Computed values

Formula; Space group; Case; Functional; Remark; Result; experiment
Mn3C2; R-3c; -; PET-OMat-S (machine-learned potential); without LO-TO splitting; highest zone-center phonon 651 cm-1; -
LiTcF6; #225; neutral interstitial H atom, 32-atom cell, from the pure elements; r²SCAN-L; doubtful: a missing or small moment may come from starting with too little spin, or none; formation energy 2.98 eV; -
BeAg2SnSe4; #82; (100) surface plane, 5.9 Å film; DFT (r2SCAN); -; surface energy 0.58 J/m2; -
ilmenite-type NiTiO3; -; -; BEEF-vdW; -; magnetic moment 0.40 μB/atom; saturation moment per atom = 0.446 μB (in a saturating field, 1.5 K, pulsed-field magnetisation)
MnPdNi; P-6m2; -; MACE-MPA-0 (machine-learned potential); -; volume 13.7 Å³/atom; -
TiNiAl2; P4/mmm; (110) surface, 4.0 Å film; MS1; doubtful: it includes the strain energy of another functional's geometry; surface energy 1.78 J/m2; -
RbTlIn2Cl4; #10; Cs atom occupying a Rb lattice site, 1 in 4; BEEF-vdW; -; "calculated widest gap near the Fermi level 2.731 eV; calculated gap between filled and empty levels 2.731 eV"; -
VCo3Si5; I-4m2; Ni substituting for Co (next to 8 Si), 1 in 12; r²SCAN+rVV10; -; density of states within about 0.4 eV of the Fermi level 0.310 states/eV per atom; -
ordered Mg0.5Cd0.5Se; #115; -; DFT (r2SCAN); -; volume 27.5 Å³/atom; -
CsZn4P2As; P4/mmm; neutral As vacancy, 32-atom cell; hybrid DFT (HSE06); doubtful: a hybrid seldom loses a moment, so this one has probably kept a false state from its start; "calculated widest gap near the Fermi level 0.493 eV; calculated gap between filled and empty levels 0.000 eV; net spin moment of the cell 0.000 μB; largest spin moment on one atom 0.000 μB"; -
Sr2H3NO6; #189; Si atom occupying a N lattice site, 16.7% Si; DFT-LDA; -; "net spin moment of the cell 0.999 μB; largest spin moment on one atom 0.040 μB"; -
Ti5Ge3; P63/mcm; Cu substituting for Ge, 1 in 12; DFT (PBEsol); -; density of states within about 0.4 eV of the Fermi level 0.770 states/eV per atom; -
Ti10NiSnSb4; #5; neutral antisite Ni on the Ti sublattice (15-fold site), 32-atom cell, from the pure elements; PET-OMat-S (machine-learned potential); -; formation energy 0.85 eV; -
ordered In0.125Ga0.875; #139; -; DFT-LDA; doubtful: it includes the strain energy of another functional's geometry; formation energy 0.08 eV/atom; -
K2S2O5; P21/m; (010) surface, 12.3 Å film; hybrid DFT (HSE06); -; calculated smallest direct gap 4.556 eV; -
Hf3Zr5In2Bi2; #44; -; SevenNet-0 (machine-learned potential); -; "transverse speed of sound in a polycrystal 1.598 km/s; elastic Debye temperature 188.8 K"; -
MnPd9Ni2; #123; neutral antisite Mn on the Ni sublattice, 48-atom cell; N12; -; "density of states within about 0.4 eV of the Fermi level 1.365 states/eV per atom; spin polarisation near the Fermi level -22.36 %; net spin moment of the cell 33.38 μB; largest spin moment on one atom 3.809 μB"; -
HBiSe2O6; #9; atomically thin sheet, 1 layer; HSEsol+SOC; doubtful; electron effective mass 1.67 m_e; -
ScCoNiGe2; I-4m2; -; DFT (PBEsol); -; volume 14.5 Å³/atom; -
Ca3Mg4La; P4/mmm; (110) surface, 13.8 Å film; hybrid DFT (HSE06); doubtful; density of states within about 0.2 eV of the Fermi level 0.826 states/eV per atom; -
Ag5Cu2; #166; (11-20) surface plane, 7.0 Å film; PET-OMat-S (machine-learned potential); -; surface energy 0.92 J/m2; -
CrIr3; Pm-3m; Nb substituting for Cr, 1 in 8; r²SCAN+rVV10; -; "density of states within about 0.4 eV of the Fermi level 0.686 states/eV per atom; spin polarisation near the Fermi level 35.38 %; largest spin moment on one atom 2.438 μB"; -
ordered Si0.5Ge0.125Sn0.375; #25; Ga atom occupying a Si lattice site (site 3 of 3), 1 in 16; r²SCAN+rVV10; -; substitution energy -0.06 eV; -
In4Al3PAs6; R3m; neutral Al-on-As antisite (site 3 of 6), 42-atom cell, from the pure elements; r²SCAN+D3(BJ)-ATM; doubtful: it includes the strain energy of another functional's geometry; formation energy 3.02 eV; -